DFT results

Crystal  Symmetry  System  Method  Remark  Result  experimental value
V5Mo4Rh  No. 123  (101)-oriented surface, 11.9 Å thick layer  HSE06 hybrid DFT  -  calculated VBM–CBM gap 0.00 eV  -
TiW3N4  No. 44  (100)-oriented surface, 4.3 Å thick layer  HSE06 hybrid DFT  -  calculated VBM–CBM gap 0.00 eV  -
Ba2AuP  No. 166  -  r2SCAN meta-GGA  -  calculated VBM–CBM gap 0.87 eV  -
Pd2Ag7  No. 162  -  HSE06 hybrid DFT  doubtful: it includes the strain energy of another functional's geometry  formation energy per atom -0.07 eV per atom  -
Li3TaO4  No. 12  -  DFT (PBEsol)  -  calculated VBM–CBM gap 2.64 eV  Li3TaO4 (alloy, Fm-3m): band gap 4.65 eV
InAg17Te12  No. 5  -  HISS  -  near-Fermi-level density of states (DOS, window half-width ≈ 0.4 eV) 0.339 states/eV per atom  -
Rh8Cu  No. 139  (110)-oriented surface, 16.9 Å thick layer  BEEF-vdW  doubtful: it includes the strain energy of another functional's geometry  surface energy per unit area 2.23 J/m2  -
Cu2HgSnTe4  I-42m  Mn substituting for Hg, 1 in 4  r2SCAN+rVV10  doubtful: the moment doesn't fit the electron count, so bands are partly filled on this k-mesh  net μ_spin per cell 4.519 μ_B; largest on-site spin moment 4.440 μ_B  -
Ca2FeN2  No. 12  S_N (next to 2 Fe), 1 in every 12 substituted  MACE-MPA-0 (machine-learned potential)  not the ground state  substitution energy E_sub -0.31 eV  -
TaPt2Pd  No. 59  -  r2SCAN+SOC  -  formation energy per atom -0.71 eV per atom  -
chalcopyrite AgGaSe2  -  -  DD-RSH-CAM  -  calculated largest gap near EF 1.761 eV; calculated occupied-unoccupied gap 1.761 eV  band gap 1.83 eV (direct)
Sr5Pb3O8  No. 44  -  r2SCAN+rVV10  -  mean atomic volume 17.3 Å³/atom  -